First-principles data

orthorhombic OsB₂ / HSEsol / calculated band gap: 0.0 eV [measured: band gap 0 eV (a metal, no gap)]